At the PBE+D3(BJ) level, ordered Cd0.25Zn0.75O (P-43m, cubic) shows a calculated smallest direct gap of 0.480 eV. As measured, Cd0.25Zn0.75O (alloy, P63mc) has a band gap of 2.46 eV (film, near-band-edge luminescence).

At the DFT-LDA level, BeZnSeTe (R3m) (-3% biaxial strain in the (0001) plane, other dimensions held) shows a calculated smallest direct gap of 1.623 eV.

According to GLLB-SC, zinc blende Si0.5Ge0.5 (F-43m, cubic) (-1% biaxial strain in the (001) plane) has a calculated smallest direct gap of 2.339 eV.

According to DFT-LDA, KAuF4 (I4/mcm) (on the lattice of KBrF4) has a calculated smallest direct gap of 2.177 eV.

At the B3LYP level, half-Heusler titanium cobalt antimonide (at 4 GPa) shows a calculated smallest direct gap of 3.049 eV.

At the HSE06@PBE level, YGaN2 (P3m1, trigonal) (-1.5% biaxial strain in the (11-20) plane) shows a calculated smallest direct gap of 2.146 eV.

At the HSE06 hybrid DFT level, MgO (Fm-3m) (-3.6% biaxial strain in the (111) plane) shows a calculated smallest direct gap of 6.908 eV. In experiments on unstrained MgO (Fm-3m), the band gap is 7.8 eV (direct).

At the HSE06@PBE level, SrGaSiH (P3m1, trigonal) shows a calculated smallest direct gap of 1.740 eV.